Computed values

tetragonal barium titanium tin oxide Ba2TiSnO6 (space group P4/mmm, #123), external pressure of 6 GPa by PBE → relative volume change -3.644 %
trigonal Co-Rh compound CoRh (space group P3m1, #156) by LDA → net spin moment 0.85 μB/atom
Na3SbS4 (space group I-43m) by PBEsol (remark: doubtful) → conduction-band effective mass 0.76 m₀
monoclinic Fe-Co compound Fe3Co2 (space group C2/m, #12), +2% biaxial strain in (010), no Poisson relaxation by PBE → net spin moment 2.29 μB/atom
Y2C2IBr, sheet, +1% uniaxial strain along a shortest lattice vector by CHGNet 0.3.0 (machine-learned potential) → strain energy E_s 0.158 meV per atom, 2D uniaxial stress σ (positive in tension) 0.210 N/m
orthorhombic Mn-Fe-Co-Ni compound MnFeCoNi5 (space group Pmm2, #25) by PBEsol → a-axis length 3.478 angstrom, lattice parameter b 3.525 angstrom, unit-cell parameter c 6.979 angstrom, D_calc 8.987 g/cm3, avg. NN distance r_NN 2.451 angstrom
tetragonal lead tin hafnium oxide Pb3SnHf2O9 (space group P4/mmm, #123) by r²SCAN (remark: doubtful: it includes the strain energy of another functional's geometry) → ΔH_f -2.42 eV atom⁻¹
triclinic YTaBr7Cl (space group P1, #1), (100) biaxial strain, ε = -1.2% by LDA → computed minimum direct band gap 1.508 eV
InSbSeTe2, sheet, +6% biaxial strain in its plane by r²SCAN → conduction-band effective mass 0.16 m₀
CoAgTe4 (space group P21/c) by PET-OMat-S (machine-learned potential) → softest optical mode frequency at q = 0 (negative if unstable) 39.21 cm-1
monoclinic manganese iron antimonide Mn3FeSb4 (space group P2/m, #10) by SevenNet-l3i5 (machine-learned potential) → ΔH_f -0.01 eV atom⁻¹
trigonal GeGa3SbSe7 (space group P3m1, #156) by rev-vdW-DF2 → D(E) averaged from about 0.4 eV below to about 0.4 eV above E_F 0.186 states/eV per atom
hexagonal niobium molybdenum nitride NbMoN2 (space group P-6m2, #187), external pressure of 5 GPa by PBEsol (remark: without LO-TO splitting) → maximum zone-center phonon frequency (no LO-TO splitting) 598 cm-1
rhombohedral strontium calcium titanium oxide SrCaTi2O6 (space group R3m, #160) by PBEsol → ΔH_f -3.24 eV atom⁻¹
triclinic Bi3AsO7 (space group P-1, #2), (001) biaxial strain, ε = +0.5% by PBE → direction-averaged hole mass m_h (harmonic mean) 1.782 m₀, strain energy E_s 0.169 meV per atom, average in-plane stress (σ_xx + σ_yy)/2 (tensile > 0) 0.664 GPa
marshite (CuI), (111) biaxial strain, ε = +2% by GFN1-xTB (tight binding) → conduction-band effective mass 0.17 m₀; vs observed: unstrained CuI (γ, zincblende, F-43m): electron mass 0.3 m_e
Ta3W2C5 (space group Immm) by r²SCAN → computed electronic band gap 0.00 eV
trigonal In3Ga3N4As2 (space group P3m1, #156), (10-10) biaxial strain, ε = -1% by PBE → computed electronic band gap 0.00 eV
orthorhombic tantalum oxide Ta2O5 (space group Cmmm, #65), (001) biaxial strain, ε = +1% by PBEsol → volume per atom 14.1 Å3/atom; vs observed: unstrained Ta2O5 (Pmmm): volume 12.73 Å³/atom (diffraction)
hexagonal hafnium titanium tungsten carbide HfTiWC (space group P-6m2, #187) by r²SCAN → ΔH_f -0.26 eV atom⁻¹
InAsAlN3 (space group P21) by r²SCAN → direction-averaged hole mass m_h (harmonic mean) 1.652 m₀
hexagonal Pd4GeSi (space group P-6m2, #187) by r²SCAN → D(E) averaged from about 0.2 eV below to about 0.2 eV above E_F 0.460 states/eV per atom
NbS2, sheet by PBE (remark: without LO-TO splitting) → maximum zone-center phonon frequency (no LO-TO splitting) 392 cm-1
orthorhombic indium scandium nitride InScN2 (space group Pna2_1, #33), uniaxial strain ε = -1.2% along [100] by PBEsol → computed electronic band gap 2.04 eV